Calculated properties

When LaZn3Si2 (space group P6/mmm, #191) (initial structure: P63/mcm) is calculated with r2SCAN, the volume is 18.1 Å³ per atom.
When CrFe2Al (space group Fm-3m, #225) is calculated with PBEsol, the density of states within about 0.2 eV of the Fermi level is 1.032 states/eV per atom, the mean Fermi velocity is 1.243 10⁵ m/s, the spin polarisation near the Fermi level is 82.64 %, the largest spin moment on one atom is 0.973 μB, the Drude plasma energy (mean over directions) is 2.271 eV and the resistivity times mean free path, ρλ (mean over directions) is 15.04 10⁻¹⁶ Ω m².
We ran LDA on NaBiO2 (space group R-3m, #166) and found that its energy relative to the P4mm structure is 126.0 meV/atom.
We ran PBE+D4 on In2GaAlO6 (space group P-6m2, #187) and found that its mean electron effective mass is 0.23 electron masses.
We ran PET-MAD-S 1.6 (machine-learned potential) on NaHgH3 (space group Pm-3m, #221) and found that its formation energy is 0.16 eV per atom.
When marcasite-type RuTe2 (space group Pnnm) (+2.4% uniaxial strain along [100]) is calculated with PBE (remark: without LO-TO splitting), the highest zone-center phonon frequency is 229 cm⁻¹. As measured, unstrained RuTe2 (Pa-3) has a highest zone-centre phonon of 247 cm⁻¹ (single crystal, 80 K, far-infrared reflectance peak).
When Cs2Pb2Cl3Br3 (space group P4mm, #99) is calculated with PBEsol, the formation energy is -1.46 eV per atom.
When Sn3ZnO4 (space group Fmm2, #42) is calculated with PBE+D3(BJ), the energy relative to the Pmm2 order with 35% unlike pairs is -9.389 meV/atom.
When Si2VMo2N5 (space group R3m, #160) (+0.75% uniaxial strain parallel to [0001]) is calculated with PET-OMAD-S (machine-learned potential), the volume is 8.8 Å³ per atom.
We ran SCAN on Mn2Fe3 (space group Fmmm, #69) (biaxial ε∥ = -3.6%, (001) plane) and found that its density of states within about 0.2 eV of the Fermi level is 0.887 states/eV per atom, its spin polarisation near the Fermi level is 36.15 % and its largest spin moment on one atom is 2.345 μB.
When PbGeCO (space group R3m, #160) is calculated with PBEsol, the formation energy is 0.30 eV per atom.
We ran PBEsol on TaW3Mo2 (space group Cm, #8) ([010] axis strained by -3%, remaining dimensions unchanged) and found that its theoretical band gap is 0.00 eV.